Calculated properties

formula; symmetry; system; functional; remark; result; experiment
Gd3SbO3; C2/m; at 10 GPa; CHGNet 0.3.0 (machine-learned potential); not the ground state; volume 18 Å³ per atom; Gd3SbO3 (C2/m) at ambient pressure: volume 19.30 Å³/atom (293 K, diffraction)
CoIrScGe; F-43m; under 20 GPa pressure; DFT-PBEsol; -; "density of states within about 0.2 eV of the Fermi level 0.366 states/eV per atom; mean Fermi velocity 3.879 10⁵ m/s; spin polarisation near the Fermi level 61.19 %; largest spin moment on one atom 0.886 μB"; -
Ga3InBAs5; R3m; -; WC; -; calculated band gap 0.0 eV; -
Nb6C5As; P-31m; -; SevenNet-0 (machine-learned potential); -; "elastic constant C11 269.1 GPa; elastic constant C12 231.7 GPa; elastic constant C13 153.9 GPa; elastic constant C33 290.2 GPa; elastic constant C44 25.39 GPa"; -
Al2Bi2BaO7; R32; uniaxial strain ε = -2% along [0001]; DFT (r2SCAN); -; "energy relative to the unstrained cell 1.885 meV/atom; uniaxial stress, positive in tension -1.489 GPa"; -
CoZrSi; Pnma; +2.4% (010) biaxial strain, out-of-plane dimension fixed; optPBE-vdW; -; "density of states within about 0.4 eV of the Fermi level 0.774 states/eV per atom; energy relative to the unstrained cell 18.84 meV/atom; mean in-plane stress, positive in tension 8.007 GPa"; -
Sr2La2CoW2O12; R-3m; -; DFT-PBEsol; -; volume 12 Å³ per atom; -
CdCaBaSb2; Cmc2_1; -; PBEsol+D3; doubtful: it includes the strain energy of another functional's geometry; formation energy -0.9 eV per atom; -